According to DFT (PBEsol), a neutral vacant silicon site (site 5 of 5) in ordered Ge$_{0.5}$Si$_{2.5}$N$_{4}$ (space group Pm, No. 6) (28-atom supercell) has a total magnetization of the cell of 1.996 Bohr magnetons and a highest spin moment of any atom of 0.643 Bohr magnetons.
According to DFT (r2SCAN), c-boron monoarsenide (110) (thickness t = 11.8 Å) has an average distance from each atom to its closest neighbor of 2.045 angstrom, a film thickness measured between the outermost atomic centers of 10.50 angstrom and a shortest interatomic distance d$_{min}$ of 2.001 angstrom.
At the DFT-LDA level, monoclinic YTaSe6 (space group Pm, monoclinic) shows a density of states N(E) averaged over approximately E$_{F}$ ± 0.4 eV of 0.286 states/eV per atom.
At the DFT-LDA level, a boron atom occupying a silicon lattice site (site 4 of 4) in ordered Sn$_{0.1}$Si$_{0.4}$Ge$_{0.5}$ (space group Cm, No. 8) (1 of 12 replaced) (remark: doubtful: it includes the strain energy of another functional's geometry) shows a ΔE$_{sub}$ of 0.80 eV.
According to DFT (PBEsol), TiGeSi (001) (space group C2/c, No. 15) (thickness t = 6.5 Å) has a density of states N(E) averaged over approximately E$_{F}$ ± 0.2 eV of 0.954 states/eV per atom.
At the DFT (PBE) level, MnB2 (space group P6/mmm) (remark: not the ground state) shows a density of states N(E) averaged over approximately E$_{F}$ ± 0.4 eV of 0.370 states/eV per atom, a spin polarization around the Fermi energy of 0.22 % and a highest spin moment of any atom of 1.816 Bohr magnetons. As measured, it has an ordered moment of 2.6 μB (for Mn, by neutron diffraction).
According to DFT (r2SCAN), a two-dimensional crystal of SbGaSe$_{2}$Te (space group R3m, No. 160) (2-layer) (remark: doubtful: it includes the strain energy of another functional's geometry) has an energy of cleavage of 0.06 J/m2.
At the PET-OMat-S (machine-learned potential) level, B4As2BiSb (space group P-42m) shows an energy relative to the composition-weighted average of B$_{2}$AsSb and B$_{2}$AsBi in their P$\bar{4}$m2 forms of 2.310 meV/atom.
At the DFT (PBE) level, a neutral Sb-on-Bi antisite (site 3 of 3) in a sheet of Bi3SbTe6 (20-atom cell) shows an EA of 4.50 eV.
According to DFT (PBEsol), a (001) surface slab of indium monoiodide (about 12 Å thick, with thallium in place of the outermost indium) has an EA of 3.56 eV.
According to DFT-LDA, M'-yttrium orthotantalate (010) (space group P2/c, No. 13) (thickness t = 5.4 Å) has an ionization potential of 7.87 eV.
At the DFT (PBE) level, TiMoN (110) (space group I4$_{1}$md, No. 109) (thickness t = 7.4 Å) shows a WF of 3.48 eV.
According to SCAN, a two-dimensional crystal of Si$_{4}$H has a calculated E$_{g}$ of 1.26 eV.
At the DFT (r2SCAN) level, the (110) surface of rock-salt LaTe (space group Fm-3m) (11.3 Å film) (remark: doubtful) shows a density of states N(E) averaged over approximately E$_{F}$ ± 0.2 eV of 0.869 states/eV per atom.
According to r²SCAN+D3(BJ), a two-dimensional crystal of α-divanadium pentoxide (1-layer slab) has an ionization potential of 9.18 eV.
At the MACE-MPA-0 (machine-learned potential) level, a scandium atom occupying a niobium lattice site in NbZrO$_{4}$ (space group P$\bar{4}$m2, No. 115) (biaxial ε$_{∥}$ = -2.4% on (001), doping level 1/4) shows a ΔE$_{sub}$ of -4.80 eV.